optB86b-vdW run on Ni2HfGa (Fm-3m) finished: lattice constant a = 6.037 Å [lab value: a = 6.045 Å (diffraction)]
HSE06 run on CuCd(SeO3)2 (P2_1/c) finished: lattice constant a = 7.440 Å, lattice constant b = 10.969 Å, lattice constant c = 7.357 Å, cell angle β = 95.14 degrees
r2SCAN+D3 run on K2Mn(SO4)2·2H2O (P-1) (remark: D3 may have made this false) finished: lattice constant a = 6.537 Å, lattice constant b = 7.236 Å, lattice constant c = 10.628 Å, cell angle α = 72.76 degrees, cell angle β = 74.19 degrees, cell angle γ = 70.08 degrees
LDA run on H3PO4 (P2_1/c) finished: lattice constant a = 5.754 Å, lattice constant b = 4.612 Å, lattice constant c = 11.063 Å, cell angle β = 96.14 degrees
optB86b-vdW run on calcite-type FeBO3 finished: lattice constant a = 4.640 Å, lattice constant c = 14.416 Å [lab value: a = 4.628, c = 14.488 Å (calcite type, 298 K, X-ray powder diffraction)]
r2SCAN0 run on Ag2CrO4 (Pnma) finished: lattice constant a = 10.106 Å, lattice constant b = 6.960 Å, lattice constant c = 5.529 Å [lab value: a = 10.063, b = 7.029, c = 5.54 Å (diffraction, on the paper's own axes)]
OFR2 run on B2 LuIr (Pm-3m) finished: lattice constant a = 3.319 Å [lab value: a = 3.33 Å (CsCl type)]
revPBE run on tetragonal Ni3P finished: lattice constant a = 9.007 Å, lattice constant c = 4.409 Å [lab value: a = 8.95, c = 4.39 Å (Ni3P type)]